First-principles data

rhombohedral LaBiAl2O6 (R3, #146) was studied in PBEsol0, where its calculated smallest direct gap equals 5.151 eV.
Within GW (G0W0@PBE), tetragonal SnSi3 (P-4m2, #115) is found to have a calculated smallest direct gap of 0.884 eV.
Within PBE0, trigonal MoSSe (P-3m1, #164) (+3% strain applied along the [0001] axis) is found to have a calculated smallest direct gap of 2.934 eV.
Within HSE06@PBE, Sn3SSe5 (P3m1) is found to have a calculated smallest direct gap of 1.389 eV. In experiments on Sn3SSe5 (alloy, P-3m1), the optical gap is 1.41 eV (300 K, piezoreflectance).
xanthoconite Ag3AsS3 (-3% uniaxial deformation along [001], cell otherwise fixed) was studied in mBJ, where its calculated smallest direct gap equals 2.260 eV. Experimentally, unstrained Ag3AsS3 (R3c) has a smallest direct gap of 2.17 eV (optical absorption).
Within DFT (PBE), Cd4ZnTe5 (Cm) is found to have a calculated smallest direct gap of 0.836 eV. Experimentally, Cd0.8Zn0.2Te (alloy, F-43m) has an optical gap of 1.57 eV (300 K, transmission cut-on energy, optical transmission).
wurtzite BeTe was studied in GW (G0W0@LDA), where its calculated smallest direct gap equals 3.716 eV. Measurements on BeTe (zinc blende, F-43m) find a smallest direct gap of 4.1 eV (300 K, optical reflection).
Within HSE06@PBE, HfSiO4 (I-4m2) (+1.5% biaxial strain in the (001) plane, other dimensions held) is found to have a calculated smallest direct gap of 5.925 eV.